Calculated properties

formula  symmetry  system  functional  remark  result  lab value
(11-1) Ca2 O6 Sb1 Y1 surface  P21/c, No. 14  -  r2SCAN  -  surface energy σ 1.3 J m-2  -
(001) Ag1 Pt5 Si1 surface  P4/mmm, No. 123  -  r2SCAN  -  surface energy σ 1.6 J m-2  -
Ca3 Pd2  R-3, No. 148  -  r2SCAN  -  mass density 4.27 g/cm³; energy relative to competing phases -18 meV/atom; cohesion energy 3.51 eV per atom; DOS(EF) 0.37 per eV per atom  -
Ce1 Cs1 Te3 Zn1  Cmcm, No. 63  -  r2SCAN+rVV10  -  formation energy from the elements -1.3 eV per atom  -
Al11 Ba1  I41/amd, No. 141  -  r2SCAN  -  formation energy from the elements -0.1 eV per atom  -
Ca3Cr2O7  Cmc21  -  r2SCAN  -  formation energy from the elements -2.8 eV per atom  -
KOsO4  I41/a  -  r2SCAN  -  formation energy from the elements -1.4 eV per atom  -
Fe14 Ga1 Mn1  Cmmm, No. 65  -  r2SCAN  -  volume per atom 12 A^3/atom  -
(213) Ba6 Pt2 Rh1 surface  Pnnm, No. 58  -  r2SCAN  -  surface energy σ 0.5 J m-2  -
Ca1 Na2 Si4  R-3m, No. 166  -  r2SCAN+rVV10  -  volume per atom 24 A^3/atom  -
Sc3GaO6  Ia-3  no spin  r2SCAN  -  mass density 4.38 g/cm³; cohesion energy 6.57 eV per atom  -
ordered ZnSnSb0.5As1.5  C2, No. 5  -  r2SCAN+rVV10  -  formation energy from the elements -0.2 eV per atom  -
Pb24ZrTi7O40  P1  -  r2SCANh  -  calculated Eg 3.6 eV  -
(40-1) Fe7 Ni3 surface  C2/m, No. 12  -  r2SCAN  -  WF 4.4 eV  -
O4 Sn1 W1  Pnna, No. 52  -  r2SCAN+rVV10  -  mass density 7.49 g/cm³; energy relative to competing phases 4 meV/atom; cohesion energy 5.94 eV per atom  -
O7 S1 Te2  Pmn21, No. 31  -  r2SCAN+rVV10  -  volume per atom 14 A^3/atom  volume = 14.33 Å³/atom (diffraction)
CdAlSbS  R3m  -  r2SCAN  -  volume per atom 27 A^3/atom  -
(13-1) Nb2 O9 Pb3 Zn1 surface  Cm, No. 8  -  r2SCAN  -  surface energy σ 1.0 J m-2  -
Ni3In  P63/mmc  (10-10) surface  r2SCAN  on (10−10), next to Ni  ΔE‡_diss(H2S*, r²SCAN) 0.19 eV; r²SCAN transition state energy for dissociative chemisorption of H2S -0.437 eV  -
Mn3Al5  P4/mmm  -  r2SCAN  -  highest magnetic moment on any atom 3.05 Bohr magnetons; magnetization 0.00 T; absolute value of the spin polarization at EF 0.00 %; energy gain of the FM state over the most stable alternative spin configuration -19 meV per magnetic atom  -
Cu16 S32 Sn7 W1 Zn8  Cm, No. 8  -  r2SCANh  -  calculated Eg 0.9 eV  -
stannite CuZn2GaSe4  -  -  HSE06  -  calculated Eg 1.8 eV  -
Pd2 Sn1 Y1  Fm-3m, No. 225  -  r2SCAN  -  formation energy from the elements -0.9 eV per atom  -
(110) B1 Fe1 Mn1 surface  Fmmm, No. 69  -  r2SCAN  -  surface energy σ 2.4 J m-2  -